Calculations on CaOsS3 (space group I4/mcm) with TPSS (remark: doubtful: it includes the strain energy of another functional's geometry) yield a formation enthalpy of -0.7 eV atom⁻¹.

Calculations on δ′-NbN (space group P6₃/mmc) (input structure in space group P63/mmc) with PBEsol yield a cell volume per atom of 10 A^3/atom. When NbN (P63/mmc) is measured, the volume is 10.55 Å³/atom (diffraction).

Calculations on wurtzite MgO with HSE03 yield a calculated minimum direct band gap of 4.825 eV. In experiments on MgO (Fm-3m), the band gap is 7.8 eV.

With PBEsol, we obtain for YAlO3 (space group Imma) a longest Al bond length in the first coordination shell of 1.914 Å.

Calculations on SnHfPb₂O₆ (space group P4mm) (P4mm-type order, 33% pairs of dissimilar atoms) with revTPSS (remark: doubtful: it includes the strain energy of another functional's geometry) yield a total-energy difference E − E(ordered I4mm) of 8.214 meV/atom.

With PBEsol, we obtain for BiHfSrLiO₆ (space group F4̄3m) a cell volume per atom of 14 A^3/atom.

With MS2, we obtain for BaNbMnAs2 (space group I-4m2) an electronic density of states near the Fermi level (within about 0.2 eV) of 0.438 states/eV per atom, a spin polarization ratio near the Fermi energy of -40.72 % and a maximum local spin moment of 3.121 μB.

Calculations on PbAg (space group Pm3̄m) with EAM (force field) yield a modulus of rigidity (Hill average) of 10.60 GPa, a Hill Young's modulus E_H of 30.21 GPa, an elastic tensor component C11 of 69.56 GPa, an elastic tensor component C12 of 66.03 GPa, an elastic tensor component C44 of 27.45 GPa and a Voigt-Reuss-Hill Poisson ratio ν_VRH of 0.425.

With TPSS, we obtain for RbOH (space group Cmcm) (applied [010]–[001] shear of +3%) (remark: doubtful: it relaxed to a cell whose proportions differ from the given one's by over 8%) an average electron effective mass of 0.52 m0.

Calculations on VN (space group P6̄m2) (using the NbN cell parameters) with PBE (remark: without LO-TO splitting) yield a highest phonon wavenumber at q = 0 (without LO–TO splitting) of 367 cm-1.

Calculations on ScGe₂SbTe₅ (space group P3m1) ((0001) biaxial strain, ε = -1%) with LDA yield a calculated minimum direct band gap of 0.437 eV.

With LDA, we obtain for NiPd₄Pt₃Si₈ (space group Pm) (+3% [100] uniaxial strain) a longest Pt bond length in the first coordination shell of 2.925 Å and an average Poisson strain of -0.975 %.

Calculations on GaBAs2 (space group P-4m2) (on the lattice of GaBP2) with HSE06 yield a calculated electronic band gap of 0.9 eV.

Calculations on CsRbCl8 (space group Pc) (+1.5% biaxial strain in the (100) plane, other dimensions held) with PBE yield a calculated electronic band gap of 2.5 eV.

Calculations on SnIn₃Ag₃Sb (space group Pmm2) (-2.4% [010] uniaxial strain) with PBEsol yield an electronic density of states near the Fermi level (within about 0.2 eV) of 0.362 states/eV per atom and an axial stress under uniaxial loading (tensile positive) of -1.814 GPa.

Calculations on ZnTe ((001) biaxial strain, ε = +2.4%) with PBE yield a density of 5.316 g/cm^3, a nearest-neighbor distance averaged over all atoms of 2.697 Å, a shortest Te–X distance (X in the first shell) of 2.697 Å, a longest Te bond length in the first coordination shell of 2.697 Å and a strain along the (001) plane normal of -2.598 %. Measurements on unstrained ZnTe (sphalerite type, F-43m) find a density of 5.641 g/cm³ (298 K, X-ray diffraction).

Calculations on Co₂SiGe (space group P4/mmm) with LDA (VWN) yield a calculated electronic band gap of 0.0 eV.

With r2SCAN+D3(BJ), we obtain for NbWSSe₃ (space group P3m1) a formation enthalpy of -0.9 eV atom⁻¹.

With PBE, we obtain for Ti2GeSi3 (space group C222) (-0.75% uniaxial strain along [001]) a strain energy E_s of 0.927 meV/atom and an axial stress under uniaxial loading (tensile positive) of -2.660 GPa.

Calculations on NiPtGeSi (space group P4mm) with PBE (remark: without LO-TO splitting) yield a highest phonon wavenumber at q = 0 (without LO–TO splitting) of 288 cm-1.

Calculations on Ni₃SeO₆ (space group R3) ((101̄0) biaxial strain, ε = +1%) with HSE06 (remark: not the ground state) yield a maximum local spin moment of 1.698 μB.

With r2SCAN, we obtain for AlGaIn₂N₄ (space group Pm) a length of lattice vector a of 5.482 Å, a b of 3.336 Å, a lattice parameter c of 5.780 Å, a density of 6.007 g/cm^3, a nearest-neighbor distance averaged over all atoms of 1.964 Å and a cell angle beta (conventional cell) of 90.04 deg.

Calculations on CuI (space group P4/nmm) (+2% [110] uniaxial strain) with PBE+D3(BJ) yield a length of lattice vector a of 4.039 Å, a lattice parameter c of 6.252 Å, a density of 6.206 g/cm^3, a nearest-neighbor distance averaged over all atoms of 2.660 Å, a shortest I–X distance (X in the first shell) of 2.660 Å and a longest I bond length in the first coordination shell of 2.660 Å. As measured, unstrained CuI (marshite, F-43m) has a density of 5.62 g/cm³ (298 K).

With PET-OMat-S (machine-learned potential), we obtain for CrVO3 (space group R3c) (+3% shear strain between [1-100] and [11-20]) a strain energy E_s of 2.290 meV/atom and a shear component of the stress tensor of 2.398 GPa.

With WC, we obtain for VTa₃Se₁₀ (space group Amm2) a calculated electronic band gap of 0.2 eV.

With PET-OMat-S (machine-learned potential), we obtain for Co₇Ir (space group P6̄m2) ((0001) biaxial strain, ε = +1.5%) a cell volume per atom of 12 A^3/atom.

Calculations on Be₂LiSiGe (space group P4/nmm) with PBE yield an electronic density of states near the Fermi level (within about 0.2 eV) of 0.214 states/eV per atom.

Calculations on GaInN₂ (space group P3m1) (+1% [0001] uniaxial strain, lateral dimensions fixed) with GLLB-SC yield an average electron effective mass of 0.09 m0.

Calculations on Li2TiSiO5 (space group P4/nmm) (+1.5% biaxial strain in the (001) plane, other dimensions held) with PET-OMat-S (machine-learned potential) yield a strain energy E_s of 4.193 meV/atom and an avg. in-plane stress (+ = tension) of 4.210 GPa.

Calculations on dhcp Al with PBEsol yield an electronic density of states near the Fermi level (within about 0.2 eV) of 0.397 states/eV per atom and an average v_F of 13.06 10⁵ m/s.

Calculations on WSiGe2 (space group P-4m2) with PBE yield an electronic density of states near the Fermi level (within about 0.2 eV) of 1.004 states/eV per atom and an average v_F of 3.027 10⁵ m/s.

Calculations on ZrSiO4 (space group I41/amd) (-1.5% uniaxial strain along [110]) with PBE yield a length of lattice vector a of 6.656 Å, a lattice parameter c of 6.043 Å, a density of 4.549 g/cm^3, a nearest-neighbor distance averaged over all atoms of 1.723 Å, a shortest O–X distance (X in the first shell) of 1.639 Å and a longest O bond length in the first coordination shell of 1.639 Å. Measurements on unstrained ZrSiO4 (I41/amd) find a = 6.621, c = 5.988 Å (diffraction). Measurements on unstrained ZrSiO4 (zircon, I41/amd) find a density of 4.7 g/cm³ (mineral).